First-principles data

crystal & space group & system & measured & method & remark & result \\
\hline
BaCa₃Zn₂N₂As₂ & Pm & - & - & HSE06 & - & calculated band gap 1.4 eV \\
CaS2C2O6F6 & R-3 & - & - & rev-vdW-DF2 & - & m_e* 0.90 m_e \\
SrCu₂SiS₄ & P4̄2c & at 1.5 GPa & - & PBEsol & - & volume per atom 20 Å³/atom \\
BaVAs₂O₈ & C2/m & -0.5% biaxial strain in the (001) plane & - & PBEsol & - & density of states N(E) averaged over approximately E_F ± 0.4 eV 0.224 states/eV per atom; degree of spin polarisation around E_F 95.98 %; largest single-site spin moment (m_max) 0.745 μ_B; strain-induced change in total energy 0.415 meV/atom; ⟨σ_∥⟩ (tension positive) -0.753 GPa \\
Cr₃C₂ & Cmcm & - & Cr3C2 (Pnma): volume = 8.98 Å³/atom (diffraction) & PBEsol & - & volume per atom 9 Å³/atom \\
BaAu₃Ni₂ & P6/mmm & - & - & r2SCAN & - & volume per atom 19 Å³/atom \\
Cs2UO2Cl4 & C2/m & - & volume = 29.24 Å³/atom (diffraction) & r2SCAN+SOC & - & volume per atom 30 Å³/atom \\
TaCoNi2 & Amm2 & - & - & r2SCAN & doubtful: two programs disagree under PBEsol & real refractive index (589 nm) 4.731; extinction coefficient at 193 nm 2.571 \\